Computed values

Formula & Space group & System & Functional & Calculated direct gap E_g,dir [eV] & measured \\
\hline
SrO₂ (strontium peroxide) & Immm, #71 & (110) facet, 9.1 Å thick & HSE06 hybrid DFT & 4.372 & - \\
cubic zinc peroxide(001) surface & - & 4.9 Å thick & HSE06 hybrid DFT & 4.157 & - \\
CaSn₂SrZn₂(112̄0) surface & P3m1, #156 & 4.7 Å thick & vdW-DF2 & 0.248 & - \\
CsLa₂O₄Rb & P6̄m2, #187 & - & HSEsol & 4.405 & - \\
S₃SeSn₂ & P1̄, #2 & atomically thin sheet, 2-layer & r2SCAN+D3(BJ) & 1.491 & - \\
B-type lutetium oxide(100) surface & - & 11.2 Å thick & HSE06 hybrid DFT & 4.713 & bulk Lu2O3 (Ia-3): band gap = 5.5 eV (optical edge) \\
BeCdSe₂(100) surface & Pna2₁, #33 & 13.5 Å thick & HISS & 3.287 & - \\
AgBiSr(112̄0) surface & P6₃mc, #186 & 9.8 Å thick & HISS & 0.546 & - \\
AgHgSI & P212121 & (010) surface, 11.3 Å film & TASK & 2.659 & - \\
CaClNSr(112̄0) surface & R3m, #160 & 7.5 Å thick & r2SCAN meta-GGA & 1.350 & - \\
Pt₃Se₁₀Ti₂ & C2/m, #12 & atomically thin sheet, 2-layer & HSE12 & 0.971 & - \\
HfSSe₃Ti & Pm, #6 & atomically thin sheet, 1-layer-thick film & r2SCAN meta-GGA & 0.294 & - \\